Formula	Space group	System	lab value	Theory	Remark	Result
chalcopyrite ZnSnAs$_{2}$	I-42d	uniaxially strained by +2.4% along [110]	unstrained ZnSnAs2 (I-42d): volume = 25.04 Å³/atom (diffraction)	DFT (PBEsol)	-	average volume per atom 25.4 Å³/atom
orthorhombic ThSeF$_{2}$	Pmmn	at the lattice parameters of ThSF$_{2}$	-	r2SCAN meta-GGA	-	direction-averaged hole mass m$_{h}$ (harmonic mean) 0.517 m_e; polycrystalline shear modulus in the Voigt-Reuss-Hill approximation 57.57 GPa; isotropic Young's modulus in the Voigt–Reuss–Hill (VRH) scheme 153.4 GPa; Hill-averaged Poisson ratio 0.332; longitudinal acoustic velocity (polycrystalline average) 5.067 km s⁻¹
rhombohedral MgCN$_{2}$	R-3m	-	-	PET-OMat-S (machine-learned potential)	-	average volume per atom 11.2 Å³/atom
KRb5Ag2Br4	C2/m	-	-	RS-DDH	-	computed energy band gap 3.30 eV
orthorhombic BaSr$_{3}$O$_{3}$	Imm2	(001) in-plane biaxial strain of +0.5%	-	PBEsol+D3(BJ)	-	computed energy band gap 0.29 eV
monoclinic AgCuInTe$_{3}$	Cm	-	-	r2SCAN meta-GGA	-	E$_{form}$ -0.26 eV per atom
monoclinic BaSrTl$_{4}$Te$_{4}$	P2/m	-	-	r2SCAN+rVV10	-	electron band mass 0.41 m_e
tetragonal Tl$_{3}$NbO$_{4}$	I-42m	-	-	mBJ	-	electron band mass 0.89 m_e
tetragonal La$_{5}$BiSe$_{4}$	I4/m	-	-	r2SCAN meta-GGA	-	theoretical density 6.723 g/cm3; mean nearest-neighbour distance 3.059 angstrom; unit-cell edge length a 9.823 angstrom; unit-cell edge length c 6.242 angstrom; ⟨d$_{NN}$⟩ (Bi site, 6-fold coordination) 3.189 angstrom
triclinic C$_{16}$H$_{8}$N$_{2}$	P-1	at p = 2 GPa	C16H8N2 (P-1) at ambient pressure: volume = 10.40 Å³/atom (293 K, diffraction)	r2SCAN+D4	-	average volume per atom 9.1 Å³/atom
tetragonal MgPt$_{4}$PdSb	P4/mmm	(001) in-plane biaxial strain of -1.5%	-	r2SCAN meta-GGA	-	lattice strain perpendicular to the (001) planes 1.880 %
rhombohedral Ti$_{2}$Co$_{3}$Ga	R-3m	-	-	WC	-	E$_{form}$ -0.40 eV per atom
trigonal In$_{2}$Ga$_{3}$Al$_{3}$As$_{8}$	P3m1	-	-	r2SCAN meta-GGA	-	direction-averaged hole mass m$_{h}$ (harmonic mean) 0.192 m_e
orthorhombic SnTe$_{3}$	Cmcm	-	-	r2SCAN meta-GGA	doubtful: it includes the strain energy of another functional's geometry	E$_{form}$ -0.06 eV per atom
macedonite (PbTiO$_{3}$)	-	[110], [001] shear strain component = +1.5%	-	r2SCAN meta-GGA	doubtful	electron band mass 0.99 m_e
monoclinic PbWS$_{2}$Se$_{2}$	C2/m	-	-	HLE17	-	density of states N(E) averaged over approximately E$_{F}$ ± 0.2 eV 0.413 states/eV per atom
tetragonal Pd$_{5}$Hg	P4/mmm	-	-	DFT (PBEsol)	-	average volume per atom 15.4 Å³/atom
ilmenite-type LiNbO$_{3}$	-	-	LiNbO3 (R3c): smallest direct gap = 3.9 eV (single crystal, 298 K, direct transition)	SCAN+rVV10	-	computed minimum direct energy gap 4.399 eV
cubic Pb$_{3}$WO$_{6}$	Fm-3m	at p = 3 GPa	-	DFT (PBEsol)	-	average volume per atom 15.4 Å³/atom
Co7Ag	Fm-3m	on the lattice of Rh7Ag	-	r2SCAN meta-GGA	-	magnetic moment per atom 1.75 μB per atom
Sr2Ag2MnO2Se2	I4/mmm	-	-	HSE06 hybrid DFT	-	E$_{form}$ -1.62 eV per atom
tetragonal HgTa$_{2}$O$_{6}$	P4$_{2}$/mnm	-	-	DFT (PBEsol)	-	electron band mass 1.02 m_e
tetragonal Ta$_{2}$Se	P4/nmm	(001) in-plane biaxial strain of -1%	-	DFT-LDA	-	density of states N(E) averaged over approximately E$_{F}$ ± 0.2 eV 0.694 states/eV per atom
Co2Al3	I4/mmm	at 1.5 GPa	-	DFT-LDA	-	density of states N(E) averaged over approximately E$_{F}$ ± 0.2 eV 0.644 states/eV per atom; spin polarization near the Fermi level -12.49 %; maximum local spin moment 0.266 μ_B
monoclinic PdGeS$_{3}$	C2/m	-	-	rev-vdW-DF2	-	average volume per atom 21.4 Å³/atom
orthorhombic Mn$_{3}$B$_{4}$	Immm	at p = 4 GPa	-	v2-sregTM	-	magnetic moment per atom 0.86 μB per atom
Ca3Cu2O4Cl2	I4/mmm	+1% biaxial strain in the (100) plane	-	DFT-LDA	-	density of states N(E) averaged over approximately E$_{F}$ ± 0.4 eV 0.148 states/eV per atom
trigonal Mg$_{4}$Hg$_{2}$S$_{5}$Se	P3m1	-	-	HSEsol	-	computed energy band gap 1.15 eV
hexagonal KAuBa$_{2}$Sb$_{2}$	P-6m2	-	-	DFT (PBEsol)	-	average volume per atom 33.9 Å³/atom
rhombohedral LiMgSeH	R-3m	-	-	DFT (PBEsol)	-	electron band mass 0.47 m_e
trigonal Mg$_{3}$Cd$_{3}$Se$_{5}$Te	P3m1	-	-	mBJ	-	electron band mass 0.22 m_e
tetragonal BaCuSeF	P4/nmm	-	-	r2SCAN+D3(BJ)	-	average volume per atom 20.3 Å³/atom